Simulation summary

compound; theory; atomic volume [A^3/atom]; measured
body-centered cubic niobium metal; WC; 17.5; volume 18.07 Å³/atom (diffraction)